{"compound": "Cu", "space_group": "No. 139", "system": "under -0.8% of biaxial strain in the (001) plane", "method": "GGA-PBE", "lattice constant a [Å]": 2.554, "lattice constant c [Å]": 3.659}
{"compound": "ZnNaSb", "space_group": "No. 129", "system": "(1 0 0) face, 11.0 Å film", "method": "WC", "surface energy [J/m²]": 0.51}
{"compound": "K3As", "space_group": "No. 194", "system": "Ge incorporated on the As sublattice, 1 in 6", "method": "HSE", "largest spin moment on one atom [μB]": 0.244}
{"compound": "Ag5Li2", "space_group": "No. 12", "system": "(1 0 0) face, 4.9 Å film", "method": "PET-OMAD-S (machine-learned potential)", "surface energy [J/m²]": 0.98}
{"compound": "Ta", "system": "(001) film, about 10 Å thick, with Au for the outermost Ta", "method": "GGA-PBE", "work function [eV]": 4.97}
{"compound": "RuIr", "space_group": "P4/mmm", "system": "(110) surface, 9.5 Å film", "method": "MACE-MPA-0 (machine-learned potential)", "surface energy [J/m²]": 2.88}
{"compound": "delta-WN", "space_group": "No. 187", "system": "(11-20) face, 14.4 Å film", "method": "GGA-PBE", "work function [eV]": 4.49, "observed": "WN (phase not stated): work function 5 eV (capacitor top electrode material)"}
{"compound": "NiSi", "space_group": "No. 59", "system": "(0 0 1) face, 18.7 Å film", "method": "GGA-PBEsol", "surface energy [J/m²]": 2.16}
{"compound": "ScInAl2N4", "space_group": "P3m1", "system": "neutral N vacancy (next to 3 Al and 1 Sc), 32-atom cell", "method": "vdW-DF-C09", "remark": "doubtful", "net spin moment of the cell [μB]": 0.114, "largest spin moment on one atom [μB]": 0.033}
{"compound": "AlInPAs", "space_group": "No. 25", "system": "Hg incorporated on the Al sublattice, 1 in 8", "method": "r²SCAN", "lattice constant a [Å]": 4.090, "lattice constant b [Å]": 4.120, "lattice constant c [Å]": 5.808, "mean distance from the doped site to its 4 nearest neighbours [Å]": 2.591, "change in volume per atom [%]": 1.306}
{"compound": "ordered AuGa1.75Al0.25", "space_group": "No. 38", "system": "neutral Ga-site vacancy (site 2 of 5), 24-atom cell", "method": "GGA-PBEsol", "mean outward shift of the defect site's first shell of neighbours [Å]": 0.005, "largest shift of a host atom [Å]": 0.109}
{"compound": "Rh", "system": "(1 1 0) face, 5.3 Å film", "method": "SevenNet-0 (machine-learned potential)", "surface energy [J/m²]": 1.66}
{"compound": "ordered Sn0.5Si2.5C", "space_group": "No. 8", "method": "r²SCAN", "mean distance from C to its 4 nearest neighbours [Å]": 1.884}
{"compound": "ZnCd3S4", "space_group": "P-43m", "method": "PET-OMat-S+D3(BJ) (machine-learned potential)", "energy of mixing from ZnS and CdS in the F-43m structure [meV/atom]": 10.22}
{"compound": "Si7C", "space_group": "No. 215", "system": "P incorporated on the C sublattice, 1 in 4", "method": "LDA", "remark": "doubtful", "density of states within about 0.4 eV of the Fermi level [states/eV per atom]": 0.119}
{"compound": "GeSi3C3Sn", "space_group": "P3m1", "system": "neutral C vacancy (site 2 of 3), 32-atom cell, from the pure elements", "method": "GGA-PBEsol", "remark": "doubtful", "formation energy [eV]": -1.14}
{"compound": "ordered Hf0.5Ti0.5O2", "space_group": "No. 5", "method": "GGA-PBEsol", "lattice constant a [Å]": 5.499, "lattice constant b [Å]": 5.506, "lattice constant c [Å]": 5.679, "density [g/cm³]": 6.377, "mean distance to the nearest neighbour [Å]": 1.938, "mean distance from Hf to its 6 nearest neighbours [Å]": 2.055, "observed": "Hf0.5Ti0.5O2 (Pbcn): density 7.21 g/cm³"}
{"compound": "Sc2BiFeO6", "space_group": "R3", "method": "GGA-PBE", "remark": "doubtful", "calculated widest gap near the Fermi level [eV]": 0.977, "calculated gap between filled and empty levels [eV]": 0.977}
{"compound": "ferrite (Fe)", "system": "(0 0 1) face, 4.2 Å film", "method": "MEAM (force field)", "surface energy [J/m²]": 2.53, "observed": "Fe (δ, Im-3m): mean surface energy 2.22 J/m² (high temperature, printed temperature unit doubtful)"}
{"compound": "orthorhombic RuB2", "system": "Co incorporated on the Ru sublattice, 1 in 8", "method": "r²SCAN", "substitution energy [eV]": 1.08}
{"compound": "ordered NiGe0.5Si0.5", "space_group": "No. 11", "system": "(0 1 0) face, 5.1 Å film", "method": "r²SCAN", "remark": "doubtful: it includes the strain energy of another functional's geometry", "surface energy [J/m²]": 1.69}
{"compound": "dhcp Co", "system": "(0001) face, 4.0 Å film", "method": "LDA", "work function [eV]": 5.37, "observed": "Co (hcp, P63/mmc): work function 5.1 eV ((0001) face, 300 K, photoemission)"}
{"compound": "GaAl3Te2Se2", "space_group": "No. 156", "method": "PBE+D3(BJ)", "volume [Å³ per atom]": 27.4}
{"compound": "TiLa2ZnO6", "space_group": "No. 148", "system": "neutral Zn antisite on the La site, 30-atom cell", "method": "LDA", "remark": "doubtful", "net spin moment of the cell [μB]": 0.000, "largest spin moment on one atom [μB]": 0.000}